| compound | symmetry | functional | volume [Å³/atom] | lab value |
|---|---|---|---|---|
| WC-type tantalum carbide | P6̄m2 | PBEsol | 11.3 | TaC (Fm-3m): volume = 11.04 Å³/atom (diffraction) |